KPrPdO3 (C2/m): calculated and measured properties

Volume: calculated: DFT (PBE) 16.38 Å³/atom; r2SCAN meta-GGA 15.79 Å³/atom | expt.: 15.59 Å³/atom (294 K, diffraction)